{"compound": "CoNiMo₂", "space_group": "P4/mmm, #123", "method": "vdW-DF-cx", "remark": "doubtful", "cell volume per atom [Å³/atom]": 12.7}
{"compound": "ordered Hf₀.₅Zr₀.₅CuGa", "space_group": "P6̄m2, #187", "system": "under uniaxial strain of -1% in the [0001] direction", "method": "GGA-PBEsol", "cell volume per atom [Å³/atom]": 15.8}
{"compound": "Ni₄Ta₃", "space_group": "I4/mmm, #139", "system": "+0.8% (110) biaxial strain", "method": "SevenNet-l3i5 (machine-learned potential)", "cell volume per atom [Å³/atom]": 14.0}
{"compound": "PbPd6Bi", "space_group": "P4/mmm", "method": "r²SCAN", "cell volume per atom [Å³/atom]": 17.1}
{"compound": "YGeTeO₆", "space_group": "P312, #149", "method": "SOGGA11", "cell volume per atom [Å³/atom]": 13.0}
{"compound": "ordered Ge₀.₁₂₅Si₀.₈₇₅", "space_group": "Cm, #8", "system": "-1.6% (010) biaxial strain", "method": "r²SCAN", "cell volume per atom [Å³/atom]": 19.9}
{"compound": "InBa₂AsP", "space_group": "P2₁/m, #11", "system": "under 0.5 GPa pressure", "method": "GGA-PBEsol", "cell volume per atom [Å³/atom]": 31.0}
{"compound": "Bi₃Se₃O₂", "space_group": "I4/mmm, #139", "method": "rev-vdW-DF2", "cell volume per atom [Å³/atom]": 23.0}
{"compound": "Li₃Ge", "space_group": "Fm3̄m, #225", "method": "r²SCAN", "cell volume per atom [Å³/atom]": 14.9}
{"compound": "Lu₂NO", "space_group": "Imma, #74", "method": "GGA-PBEsol", "cell volume per atom [Å³/atom]": 12.7}
{"compound": "AuPd₅P", "space_group": "P4/mmm, #123", "method": "GGA-PBEsol", "cell volume per atom [Å³/atom]": 14.9}
{"compound": "Sc₂CI₂", "space_group": "R3̄m, #166", "system": "initial structure: C2/m", "method": "HSE06+D3", "cell volume per atom [Å³/atom]": 23.3}
{"compound": "Cu₃Pd₅", "space_group": "P4/mmm, #123", "method": "r2SCAN+D3(BJ)-ATM", "cell volume per atom [Å³/atom]": 13.6}
{"compound": "Bi-IV", "space_group": "Cmce", "system": "-2% uniaxial strain along [010]", "method": "HSEsol", "cell volume per atom [Å³/atom]": 30.3, "experimental value": "unstrained Bi (R-3m): volume 35.38 Å³/atom (diffraction)"}
{"compound": "Li14MnCuO9", "space_group": "P3", "method": "GGA-PBEsol", "cell volume per atom [Å³/atom]": 9.0}
{"compound": "SnInPd₃Ni₃", "space_group": "Pm, #6", "system": "+1% (010) biaxial strain", "method": "MACE-MPA-0 (machine-learned potential)", "cell volume per atom [Å³/atom]": 15.0}